Comparing methods with experiment: lattice constant c

MnNiGe (P63/mmc): calculated: PBEsol 5.162 Å | measured: 5.391 Å (MnGeNi type, hexagonal)
Pd5InAs (P4/mmm): calculated: PBE 7.083 Å; PBEsol 6.97 Å; r²SCAN 7.023 Å | measured: 6.981 Å (powder XRD); 6.931 Å (tetragonal); 6.985 Å (powder XRD)
ErAl3B4O12 (R32): calculated: PBEsol 7.194 Å | measured: 7.223 Å (296 K, diffraction)
TmZrSb (I4/mmm): calculated: PBEsol 16.31 Å | measured: 15.997 Å (powder X-ray diffraction)